DFT results

With DD-r²SCANH, we obtain for the point defect Ca_Hf in strontium hafnium oxide (Pnma) (1 in 8) a theoretical width of the largest electronic gap close to EF of 5.381 eV, a theoretical HOMO-LUMO gap of 0.000 eV, a M_tot per cell of 2 μB and a largest on-site spin moment of 0.420 μB. In experiments on SrHfO3 (Pnma), the band gap is 6.1 eV (film, spectroscopic ellipsometry).
With DD-RSH-CAM, we obtain for scheelite-type yttrium vanadate a theoretical width of the largest electronic gap close to EF of 5.836 eV and a theoretical HOMO-LUMO gap of 5.836 eV. As measured, YVO4 (I41/amd) has a band gap of 3.5 eV.
Calculations on the point defect Ge_As in Bi3AsS3 (P2_1/m) (1 in 4) with HSE yield a theoretical width of the largest electronic gap close to EF of 0.619 eV and a theoretical HOMO-LUMO gap of 0.000 eV.
Calculations on the neutral point defect V_H (1-fold site) in K2AlH5 (P4/mmm) (32-atom cell) with DD-RSH-CAM yield a theoretical width of the largest electronic gap close to EF of 2.490 eV, a theoretical HOMO-LUMO gap of 2.406 eV, a M_tot per cell of 1 μB and a largest on-site spin moment of 0.034 μB.